Calculated properties

rVV10 gives a sheet of Ga4Se3S in Cm (1 layer) (remark: doubtful) an electron affinity of 4.2 eV. MACE-MPA-0 (machine-learned potential) predicts that LiTlGe in P6_3mc, #186 has an elastic constant C44 of 5.56 GPa. SevenNet-l3i5+D3(BJ) (machine-learned potential) gives a 2D slab of ZnI2O6 in P3, #143 (1 layer thick) a formation energy of -0.6 eV per atom. PET-OMAD-S (machine-learned potential) predicts that a Ge-on-Si substitution (GeSi) (site 6 of 7) in SnSi5 in Fmm2, #42 (substitution level 1/30) has a substitution energy of 0.0 eV. DFT (LDA) predicts that a 2D slab of platinum disulfide (PtS2) in P-3m1, #164 (3L) has a theoretical band gap of 0.5 eV. In the lab, PtS2 (P-3m1) shows an optical gap of 1.6 eV (nanostructure, 1 layer). DFT (r2SCAN) predicts that hcp germanium(0001) surface (d_slab = 7.5 Å) has a surface energy of 0.5 J/m². In the lab, Ge (Fd-3m) shows a surface energy of 1.06 J/m² ({111} implied). DFT (LDA) predicts that a neutral vacancy on the S sublattice (VS) in a sheet of tungsten disulfide (WS2) (36-atom simulation cell) has an electron affinity of 4.7 eV. DFT (LDA) predicts that rocksalt indium nitride(1 1 0) surface in Fm-3m, #225 (d_slab = 8.3 Å) has a work function of 4.9 eV. PBE+D3(BJ) predicts that a 2D slab of ordered In0.5Ga0.5Se0.5Te0.5 in P3m1, #156 (1 layer thick) has a mean distance to the nearest neighbour of 2.648 Å, a height between the outermost atoms of 5.204 Å and a lattice constant a of 4.053 Å. DFT (r2SCAN) gives Sb substituting for Zn in CuZnSTe in R3m (25% Sb) a density of states within about 0.4 eV of the Fermi level of 0.408 states/eV per atom. PW91 predicts that rocksalt silver chloride in Fm-3m, #225 has a theoretical band gap of 1.1 eV. Experiment gives AgCl (Fm-3m) a band gap of 3.2 eV (rock-salt, 300 K, indirect). DFT (LDA) predicts that a neutral vacancy on the Cd sublattice (VCd) in CdZn2O3 in P3m1, #156 (24-atom simulation cell) (remark: doubtful: the moment doesn't fit the electron count, so bands are partly filled on this k-mesh) has a net spin moment of the cell of 1.333 μB and a largest spin moment on one atom of 0.325 μB. DFT (LDA) gives Mg2AgAu in P4/mmm a density of states within about 0.4 eV of the Fermi level of 0.278 states/eV per atom. DFT (LDA) gives a neutral W-on-Te antisite (site 2 of 3) in W4Se5Te3 in Pm (24-atom cell, from the pure elements) (remark: doubtful: it includes the strain energy of another functional's geometry) a formation energy of 5.1 eV. DFT (PBE) gives Y9ScIn2N12 in C2/m, #12 (remark: doubtful) a mean electron effective mass of 0.30 electron masses. DFT (PBE) gives a Sb-on-Mg substitution (SbMg) in magnesium aluminate (MgAl2O4) in I4_1/amd, #141 (substitution level 1/4) a net spin moment of the cell of 0.999 μB and a largest spin moment on one atom of 0.254 μB. DFT (PBE) gives Fe5Ni2(1 0 0) surface in C2/m, #12 (d_slab = 4.1 Å) (remark: doubtful: it includes the strain energy of another functional's geometry) a surface energy of 2.6 J/m². DFT (PBEsol) predicts that a Bi-on-Pb substitution (BiPb) in ScPb2TaO6 in Amm2, #38 (substitution level 1/6) has a lattice constant a of 8.202 Å, a lattice constant b of 5.747 Å, a lattice constant c of 5.721 Å, a mean distance from the doped site to its 3 nearest neighbours of 2.282 Å and a change in volume per atom of -0.865 %. DFT (PBE) gives the (100) surface of GeSiO4 in P-421m (8.7 Å film) a theoretical band gap of 2.8 eV. HSE06@PBE predicts that a 2D slab of cadmium chloride (CdCl2) in R-3m, #166 (4L) has an electron affinity of 4.1 eV. PBE+D3(BJ) predicts that a 2D slab of TiSnSSe3 in Pm, #6 (1 layer thick) has a formation energy of -0.6 eV per atom. DFT (PBEsol) gives GaNbC2 in P63mc a lattice constant a of 3.454 Å and a lattice constant c of 10.28 Å. DFT (LDA) predicts that D022 tantalum trialuminide(1 0 0) surface (d_slab = 15.3 Å) has a density of states within about 0.2 eV of the Fermi level of 0.334 states/eV per atom. PBEsol+D3(BJ) gives Cd3SSeTe(11-20) surface in P3m1, #156 (d_slab = 4.4 Å) an electron affinity of 3.8 eV.